Within PET-OMat-S (machine-learned potential), the (010) surface of Nb2Se3 [P21/m] (5.2 Å film) is found to have a surface energy of 0.7 J/m².
The neutral point defect V$_\text{Te}$ in ordered In$_{0.5}$Ga$_{0.5}$Te [R-3m] (28 atoms per supercell) was studied in r2SCAN, where its N(E) within ~0.4 eV of E$_{F}$ equals 0.387 states/eV per atom.
The (11-20) face of ordered CdS$_{0.5}$Se$_{0.5}$ [P3m1] (thickness t = 6.3 Å) was studied in PBEsol, where its ionization potential (IP) equals 6.0 eV.
Within PBE, the point defect Bi$_\text{Se}$ in WSSe [P-6m2] (substitution level 1/8) (remark: doubtful: the moment doesn't fit the electron count, so bands are partly filled on this k-mesh) is found to have a calculated maximum bandgap in the neighbourhood of the Fermi energy of 0.312 eV and a calculated energy of the lowest unoccupied state relative to the highest occupied state of 0.000 eV. In experiments on WSSe (P3m1), the optical gap is 1.84 eV (film, 1 layer, photoluminescence band centre).
Al2NP [P3m1] was studied in PBEsol, where its a equals 3.460 Å and its c lattice constant equals 5.764 Å.
The (11-20) face of Al$_{2}$CS [P3m1] (thickness t = 6.9 Å) was studied in r2SCAN (remark: doubtful: it includes the strain energy of another functional's geometry), where its surface energy equals 1.2 J/m².
The point defect As$_\text{S}$ (site 2 of 4) in WMoSe$_{2}$S$_{2}$ [P3m1] (substitution level 1/12) was studied in r2SCAN+rVV10, where its a equals 3.247 Å, its c lattice constant equals 25.41 Å, its average bond length at the dopant site (3 nearest neighbors) equals 2.530 Å and its relative change in mean atomic volume equals 0.018 %.
The neutral point defect Zn$_\text{i}$ in zinc oxide [F-43m] (supercell size: 32 atoms, chemical potential limit: O-rich) was studied in PW91 (remark: doubtful: it includes the strain energy of another functional's geometry), where its formation enthalpy equals 6.2 eV.
The (11-20) surface of Ge3Si [P3m1] (6.0 Å film, hydrogen-capped) was studied in r2SCAN (remark: doubtful: it includes the strain energy of another functional's geometry), where its E$_{surf}$ with the bulk solid and H$_{2}$ molecules as reference states equals 0.294 J/m².
Within PBEsol, Hf$_{2}$GeSiO$_{8}$ [I-4] is found to have a density ρ of 8.184 g cm⁻³, a mean nearest-neighbour (NN) spacing of 1.786 Å, an a of 4.779 Å, a c lattice constant of 10.41 Å and an average distance from Hf to its 8 nearest neighbors of 2.178 Å.
A (11-20) film of tungsten phosphide (around 10 angstroms thick, outermost phosphorus swapped out for antimony) was studied in WC, where its E$_{vac}$ − E$_{F}$ equals 4.5 eV.
Within PBEsol, the (100) surface of ZrTiO4 [Pmma] (5.8 Å film) is found to have an ionization potential (IP) of 6.4 eV.